First-principles data

* marcasite FeS₂ (No. 58): GGA-PBEsol theoretical energy gap 0.85 eV
* La₃FeAl₂O₉ (No. 65), +1.5% biaxial strain parallel to (001): GGA-PBEsol volume per atom 11.1 A^3/atom
* SiO₂ (No. 180), ε_[0001] = +0.5%, uniaxial: GGA-PBE m_e* 0.52 m_0 [lab value: SiO2 (amorphous): electron mass = 0.5 m_e (film, tunnelling effective mass, thermally grown thin oxide, Fowler-Nordheim tunnelling)]
* TaC (No. 194): GGA-PBE density of states N(E) averaged over approximately E_F ± 0.2 eV 0.413 states/eV per atom, average Fermi velocity 6.363 10⁵ m/s
* BaSi₂O₅ (No. 12): GGA-PBE directionally averaged hole effective mass (harmonic mean) 2.347 m_0
* AlBN2 (P3m1), +0.75% shear strain between [1-100] and [11-20]: GW (G0W0@PBE) theoretical energy gap 5.62 eV
* SnZrWSe₆ (No. 156), pressurized to 2 GPa: rev-vdW-DF2 relative volume change -5.229 %
* Ir₂Se₃Te (No. 156): PBE+D3(BJ) formation enthalpy 0.05 eV per atom
* BaSrRu₂O₆ (No. 44), -2% biaxial strain parallel to (001): r²SCAN density of states N(E) averaged over approximately E_F ± 0.2 eV 0.218 states/eV per atom, near-E_F spin polarization -91.15 %, maximum local spin moment 1.055 μ_B
* sylvanite (AuAgTe₄), ε_[010] = -0.75%, uniaxial: GGA-PBEsol strain energy per atom 0.128 meV/atom, axial stress under uniaxial loading (tensile positive) -0.186 GPa
* B1 RbCl, pressurized to 0.5 GPa: r²SCAN volume per atom 35.1 A^3/atom [lab value: RbCl (Fm-3m) at ambient pressure: volume = 35.63 Å³/atom (diffraction)]
* SrTiO₃ (No. 38): LDA (remark: doubtful) formation enthalpy -3.59 eV per atom [lab value: SrTiO3 (Pm-3m): formation enthalpy = -1671 kJ/mol, or -3.463 eV/atom (298 K, Kubaschewski's thermochemical tables)]
* TaFe₂ (No. 227): GGA-PBEsol density of states N(E) averaged over approximately E_F ± 0.2 eV 1.366 states/eV per atom, isotropic shear modulus μ (Hill approximation) 110.4 GPa, Young's modulus (Voigt–Reuss–Hill average) 279.6 GPa, stiffness matrix element C11 319.2 GPa, stiffness matrix element C12 139.9 GPa, stiffness matrix element C44 126.9 GPa [lab value: TaFe2 (P63/mmc): Young's modulus = 282 GPa (nanoindentation)]
* MgCdZn₂O₄ (No. 156): r²SCAN (remark: doubtful: it includes the strain energy of another functional's geometry) formation enthalpy -1.81 eV per atom
* SnNiSbF₇ (No. 63): PBE+U volume per atom 14.9 A^3/atom
* Cd₂SeTe (No. 160), -1.2% biaxial strain parallel to (0001): PET-OMat-S+D3(BJ) (machine-learned potential) strain energy per atom 1.967 meV/atom, average in-plane normal stress (+ tensile, − compressive) -0.842 GPa